With BEEF-vdW, we obtain for In5AlN3Sb3 (Amm2) a volume of 22.1 Å³ per atom.
With PET-OMat-S (machine-learned potential), we obtain for Mn3Ni5 (Cmmm) (-1% uniaxial strain parallel to [010]) a volume of 11.7 Å³ per atom.
With MACE-MPA-0 (machine-learned potential), we obtain for ZrVN2 (P3m1) ((0001) biaxial strain, ε = +2%) a volume of 10.7 Å³ per atom.
With r²SCAN+rVV10, we obtain for C10H6B2F4N4 (C2/m) (at 6 GPa) a volume of 8.4 Å³ per atom. In experiments on C10H6B2F4N4 (C2/m) at ambient pressure, the volume is 11.02 Å³/atom (295 K, diffraction).
Calculations on AgSn2Te3 (Immm) with DFT-r2SCAN yield a volume of 29.2 Å³ per atom.
With SCAN+rVV10, we obtain for Fe2NiPd (P4/mmm) a volume of 12.2 Å³ per atom.
With HSE12s, we obtain for CuAuLi8 (I4_1/a) ((001) biaxial strain, ε = -1%) a volume of 16.4 Å³ per atom.
Calculations on C6H10Cl4N4Sn (P-1) (at 4 GPa) with r²SCAN+D3(BJ) yield a volume of 11.1 Å³ per atom.